Simulation summary

Calculations on TiSiC$_2$ [No. 156] with PET-MAD-S 1.6 (machine-learned potential) yield an elastic constant C$_{44}$ of 95.53 GPa, a Poisson's ratio (Voigt–Reuss–Hill average) of 0.278, a v$_L$ (polycrystal) of 9.457 km s⁻¹, a transverse sound velocity v$_t$ of the polycrystalline aggregate of 5.241 km s⁻¹ and a θ$_D$ from the mean sound velocity of 765.3 K.
With DFT-PBE, we obtain for CuZnSSe [P3m1] an a of 3.813 Å, a c lattice constant of 6.535 Å, a density of 4.843 g cm⁻³, an average nearest-neighbor distance of 2.334 Å, a shortest S–X distance (X in the first shell) of 2.299 Å and a maximum distance from S to its first-shell neighbors of 2.341 Å.
With DFT-PBEsol, we obtain for ordered Ta$_{1.5}$Nb$_{0.5}$O$_5$ [No. 25] (+1.5% (001) biaxial strain, out-of-plane dimension fixed) a m$_h$* (harmonic average over directions) of 1.773 mₑ.
With DFT-PBE, we obtain for H$_4$MnO$_2$BrCl [No. 8] (ε = +1.5% along [010], all other strain components zero) (remark: doubtful) an electron band mass of 2.59 mₑ.
With PBE+D3(BJ), we obtain for TaSnS$_2$Se$_2$ [No. 156] (-1.6% equibiaxial strain in (0001)) (remark: doubtful) an E$_{strained}$ − E$_{unstrained}$ of 5.827 meV/atom.
Calculations on PdRuNi2Ge2Si2 [Pm] (at 10 GPa) with DFT-PBE yield an a of 6.123 Å, a unit cell dimension b of 3.080 Å, a c lattice constant of 11.20 Å, a density of 8.275 g cm⁻³, an average nearest-neighbor distance of 2.346 Å and a shortest Ni–X distance (X in the first shell) of 2.283 Å.
With r2SCAN+rVV10, we obtain for B2 MgAu [Pm-3m] an elastic constant C$_{44}$ of 59.57 GPa, a Poisson's ratio (Voigt–Reuss–Hill average) of 0.339, a v$_L$ (polycrystal) of 3.669 km s⁻¹, a transverse sound velocity v$_t$ of the polycrystalline aggregate of 1.813 km s⁻¹ and a θ$_D$ from the mean sound velocity of 234.5 K.
Calculations on Cd2Zn2STe3 [Cm] with PET-OMAD-S (machine-learned potential) yield a softest optical mode frequency at q = 0 (negative if unstable) of 31.34 cm-1.
With DFT-r2SCAN, we obtain for MgCdIn$_4$S$_8$ [No. 216] (with the lattice vectors of MgCdIn$_4$Se$_8$) a calculated direct band gap of 1.272 eV.
Calculations on strontiofluorite (strontium difluoride) (under 8 GPa) with GW (G₀W₀@PBE) yield a calculated energy band gap of 10.46 eV.
With DFT-PBEsol, we obtain for CdHgTe2 [R3m] a formation energy from the elements of -0.27 eV per atom.
Calculations on In$_2$GeGa$_2$Te$_5$ [No. 160] with PET-OMat-S (machine-learned potential) yield an elastic constant C$_{44}$ of 13.11 GPa, a Poisson's ratio (Voigt–Reuss–Hill average) of 0.325, a v$_L$ (polycrystal) of 3.097 km s⁻¹, a transverse sound velocity v$_t$ of the polycrystalline aggregate of 1.578 km s⁻¹ and a θ$_D$ from the mean sound velocity of 172.6 K.
When Ni (Fm-3m) is measured, the saturation moment per atom is 0.616 μB. Calculations on Ni [Fm-3m] with PW91 yield a net magnetic moment μ of 0.63 Bohr magnetons per atom.
Experimentally, PdSe2O5 (C2/c) has a = 12.198, b = 5.55, c = 7.2 Å (193 K, X-ray diffraction, on the paper's own axes). With rev-vdW-DF2, we obtain for PdSe$_2$O$_5$ [No. 15] an a of 12.12 Å, a unit cell dimension b of 5.657 Å, a c lattice constant of 7.085 Å, a density of 4.940 g cm⁻³, an average nearest-neighbor distance of 1.773 Å and a lattice angle β of the conventional cell of 107.6 degrees.
Calculations on CoPdNi$_6$ [No. 123] with DFT-PBEsol yield a density of states N(E) averaged over approximately E$_F$ ± 0.2 eV of 1.387 states/eV per atom, a spin polarisation of the electronic states near the Fermi level of -74.37 % and a maximum site-projected spin moment of 1.769 Bohr magnetons.
With DFT-PBE, we obtain for TiSi$_2$O$_6$ [No. 21] (+3% equibiaxial strain in (001)) a cell volume per atom of 16.5 A^3/atom.
Calculations on TiTaNbC$_3$ [No. 107] (-1% uniaxial strain parallel to [110]) with DFT-PBE yield a cell volume per atom of 10.9 A^3/atom.
Calculations on Tl$_2$BiSbS$_4$ [No. 12] (+1.5% shear deformation between [100] and [010]) with DFT-PBEsol yield an E$_{strained}$ − E$_{unstrained}$ of 0.678 meV/atom and a shear stress of 0.570 GPa.
Calculations on CaZnAsI [No. 160] with DFT-PBE yield a cell volume per atom of 31.5 A^3/atom.
With PET-OMat-S (machine-learned potential), we obtain for w-boron nitride [No. 186] (-1% equibiaxial strain in (10$\bar{1}$0)) a softest optical mode frequency at q = 0 (negative if unstable) of 454.2 cm-1.
Calculations on TaW2CN2 [Amm2] with PET-OMat-S (machine-learned potential) yield a bulk modulus K of 355 GPa.
Calculations on wurtzite aluminium nitride [No. 186] (ε = -2.4% along [11$\bar{2}$0], all other strain components zero) with DFT-PBEsol yield a m$_h$* (harmonic average over directions) of 0.734 mₑ, an E$_{strained}$ − E$_{unstrained}$ of 7.582 meV/atom and an axial stress under uniaxial loading (tensile positive) of -9.687 GPa.
With DFT-r2SCAN, we obtain for TaWRu6 [P4/mmm] a formation energy from the elements of -0.11 eV per atom.
Calculations on F12 Li2 Ti1 W1 [R3̄m] with PET-MAD-S 1.6+D3(BJ) (machine-learned potential) yield a cell volume per atom of 15.3 A^3/atom.